Computed values

CaAgCuSi2 (I-4m2), at 1.5 GPa by r²SCAN+SOC => mean atomic volume 17 Å³/atom
tristrontium diarsenide (Sr₃As₂) (P3̄m1, No. 164) by hybrid DFT (HSE06) (remark: doubtful: it relaxed to a cell whose proportions differ from the given one's by over 8%) => mean atomic volume 34 Å³/atom
Mg₂CdZn₃O₆ (P3m1, No. 156) by MACE-MPA-0 (machine-learned potential) => mean atomic volume 11 Å³/atom
NiB (Cmcm), -1.5% uniaxial strain along [010] by hybrid DFT (HSE06) => mean atomic volume 8 Å³/atom [experiment: unstrained NiB (Cmcm): volume 8.02 Å³/atom (diffraction)]
B2 MnRh by MS-PBEl (remark: not the ground state) => mean atomic volume 14 Å³/atom [experiment: volume 14.10 Å³/atom (diffraction)]
O1-NiO2 (P-3m1) by DFT (LDA) (remark: doubtful: it relaxed to a cell whose proportions differ from the given one's by over 8%) => mean atomic volume 9 Å³/atom
BaAu₂PbTe₄ (I222, No. 23) by WC (remark: doubtful: it relaxed to a cell whose proportions differ from the given one's by over 8%) => mean atomic volume 32 Å³/atom
Hg₅SSe₃Te (Imm2, No. 44) by PET-OMat-S (machine-learned potential) => mean atomic volume 31 Å³/atom
Zr₃Si₄C₇ (R3m, No. 160) by SevenNet-0 (machine-learned potential) => mean atomic volume 13 Å³/atom
Zn2STe (R3m) by DFT-PBEsol => mean atomic volume 23 Å³/atom
PbAl₂S₄ (I422, No. 97) by DFT (r2SCAN) => mean atomic volume 23 Å³/atom
antifluorite dimagnesium silicide by N12 => mean atomic volume 20 Å³/atom [experiment: volume 21.34 Å³/atom (diffraction)]
TaMoRhPt (Pmmm, No. 47) by DFT (r2SCAN) => mean atomic volume 15 Å³/atom
HfWC (P31m, No. 157) by DFT (LDA) => mean atomic volume 13 Å³/atom
NbV₂In (P4/mmm, No. 123) by MACE-MPA-0 (machine-learned potential) => mean atomic volume 17 Å³/atom
zinc tin diarsenide (ZnSnAs₂) (R3m, No. 160) by HSE12s => mean atomic volume 26 Å³/atom [experiment: ZnSnAs2 (I-42d): volume 25.04 Å³/atom (diffraction)]
Na6OTe2 (P-3m1) by SevenNet-l3i5+D3(BJ) (machine-learned potential) => mean atomic volume 22 Å³/atom
Ag2CdI4 (I-42m), -2.4% biaxial strain in the (100) plane by DFT-PBEsol => mean atomic volume 35 Å³/atom
CsBC (P6̄m2, No. 187) by DFT (LDA) => mean atomic volume 14 Å³/atom
Sc₂GeSe₄ (R3̄m, No. 166) by MACE-MPA-0+D3(BJ) (machine-learned potential) => mean atomic volume 24 Å³/atom
KLi₂Bi (Pmmn, No. 59) by DFT (r2SCAN) => mean atomic volume 29 Å³/atom
CdS (P3221) by HSE06+D3(BJ) (remark: doubtful) => mean atomic volume 19 Å³/atom [experiment: CdS (F-43m): volume 24.81 Å³/atom (diffraction)]
GaAlInBP₄ (Pm, No. 6) by DFT-PBEsol => mean atomic volume 19 Å³/atom
Pd₃In (Pmmn, No. 59) by hybrid DFT (HSE06) => mean atomic volume 16 Å³/atom
FeNiPt₈ (P2/m, No. 10) by EAM (force field) => mean atomic volume 14 Å³/atom
HfTa₃Nb₂C₆ (P3m1, No. 156) by DFT-PBEsol => mean atomic volume 11 Å³/atom
PtPdCu₂ (Fm3̄m, No. 225) by TM => mean atomic volume 13 Å³/atom
CdHgSnSiBi₄ (I4̄, No. 82) by hybrid DFT (HSE06) => mean atomic volume 36 Å³/atom
MgHg₃S₂Se₂ (Fmm2, No. 42) by DFT-PBEsol => mean atomic volume 26 Å³/atom
Ca2Rh3As (R-3m), -0.5% biaxial strain in the (0001) plane by mBEEF => mean atomic volume 17 Å³/atom
In₃AlAsP₃ (Pmm2, No. 25) by DFT-PBEsol => mean atomic volume 25 Å³/atom
Ag8SF6 (R-3), +0.5% biaxial strain in the (10-10) plane by PET-MAD-S 1.6 (machine-learned potential) => mean atomic volume 16 Å³/atom